Calculated properties

Crystal & Symmetry & Case & experimental value & Functional & Remark & Calculated band gap [eV] \\
\hline
GdC2 & I4/mmm & (110) surface, 7.8 Å film & - & DFT-PBEsol & not the ground state & 0.00 \\
TiNiGeV & Pmn21 & - & - & optB86b-vdW & - & 0.00 \\
wurtzite magnesia(10-10) slab & P63mc & film thickness 8.6 Å & bulk MgO (Fm-3m): band gap 7.77 eV & DFT-PBE & - & 2.69 \\
MgZn2S3(11-20) slab & P3m1 & film thickness 5.8 Å & - & hybrid DFT (HSE06) & - & 3.76 \\
Pt4O4SeS3 & P3m1 & - & - & HSE06@PBE & - & 1.10 \\
Ga2Al3P2As3 & Cm & (010) surface, 7.9 Å film & - & HSE06@PBE & - & 1.88 \\
ordered Hf0.5Zr0.5O2 & P-4m2 & - & - & hybrid DFT (HSE06) & - & 5.97 \\
LiBSe2 & P3m1 & (11-20) surface, 3.5 Å film & - & HSE06@PBE & - & 3.34 \\
Hf4PdCd(100) slab & C2/m & film thickness 5.9 Å & - & DFT-PBE & - & 0.00 \\
petříčekite (copper diselenide) & - & (100) facet, film thickness 7.5 Å & bulk CuSe2 (Pa-3): band gap 0 eV (a metal, no gap) & DFT-PBE & - & 0.00 \\
cesium hexaiodostannate double perovskite(111) slab & - & film thickness 20.9 Å & - & DFT-PBEsol & - & 0.35 \\
NaNO2 & Imm2 & - & optical gap 3.22 eV (77 K, optical absorption onset) & DFT-PBE & - & 2.40 \\